* CoB, slab model of the (010) surface, thickness of about 11 Å, with substitution of the outermost B by C: GGA-PBEsol net moment 0.03 μB per atom
* ordered In0.5Ga0.5S0.5Se0.5 (R3m, rhombohedral), two-dimensional (2D) nanosheet, 1-layer: PBE0 (remark: doubtful) ionization potential 6.84 eV
* FeSi-type PtGa, (001) surface plane, t_film = 9.9 Å: vdW-DF (remark: doubtful: it includes the strain energy of another functional's geometry) surface energy 0.88 J/m²
* CoNi (Pmmn), (001) surface, 17.1 Å film: GGA-PBEsol density of states within about 0.2 eV of the Fermi level 1.164 states/eV per atom, spin polarisation near the Fermi level -73.75 %, largest spin moment on one atom 1.944 μB
* ordered Mg0.75Zn0.25Se0.5S0.5 (P4/mmm, tetragonal): PBE+D3 (remark: doubtful: the cell and its end members may not have kept one structure) energy of mixing from Mg3ZnS4 and Mg3ZnSe4 in the Pm-3m structure 9.784 meV/atom
* KAgNa2Ti2O6 (C2, monoclinic): AM05 volume 14.1 Å³ per atom
* graphite (C) (P63/mmc, hexagonal), two-dimensional (2D) nanosheet, 5L: MS2 work function 4.10 eV [experiment: C (graphene, P63/mmc): work function = 4.6 eV (monolayer)]
* MoP (P-6m2, hexagonal), (11-20) surface plane, t_film = 9.6 Å: WC density of states within about 0.2 eV of the Fermi level 0.901 states/eV per atom